{"compound": "PtNiSi2", "space_group": "Pmc21", "method": "GGA-PBEsol", "mean atomic volume [Å3/atom]": 13}
{"compound": "Pb2RuTaO6", "space_group": "P4/mmm", "method": "r²SCAN", "mean atomic volume [Å3/atom]": 13}
{"compound": "Y6Tl2SiC", "space_group": "Fm-3m", "method": "PET-MAD-S 1.6 (machine-learned potential)", "mean atomic volume [Å3/atom]": 27}
{"compound": "CaAgP", "space_group": "P-62m", "method": "DFT-LDA", "mean atomic volume [Å3/atom]": 19, "measured": "volume = 19.93 Å³/atom (diffraction)"}
{"compound": "3R-gallium monoselenide", "method": "PBE+D3(BJ)", "mean atomic volume [Å3/atom]": 25, "measured": "GaSe (P63/mmc): volume = 24.24 Å³/atom (diffraction)"}
{"compound": "SiGe2S6", "space_group": "C2", "method": "PET-OMAD-S+D3(BJ) (machine-learned potential)", "mean atomic volume [Å3/atom]": 21}
{"compound": "ordered KBr0.25Cl0.75", "space_group": "Im-3m", "method": "PET-OMat-S (machine-learned potential)", "mean atomic volume [Å3/atom]": 30}
{"compound": "PtPdSi2", "space_group": "P2_1/m", "method": "GGA-PBEsol", "mean atomic volume [Å3/atom]": 15}
{"compound": "BiSbSe2Te", "space_group": "R3m", "method": "rVV10", "mean atomic volume [Å3/atom]": 31}
{"compound": "ZnGeSb2", "space_group": "P-4m2", "method": "rev-vdW-DF2", "mean atomic volume [Å3/atom]": 25}
{"compound": "ordered GaSb0.75P0.25", "space_group": "P-43m", "method": "GGA-PBEsol", "mean atomic volume [Å3/atom]": 26}
{"compound": "YSc4Ga2N7", "space_group": "Cm", "method": "r²SCAN", "mean atomic volume [Å3/atom]": 12}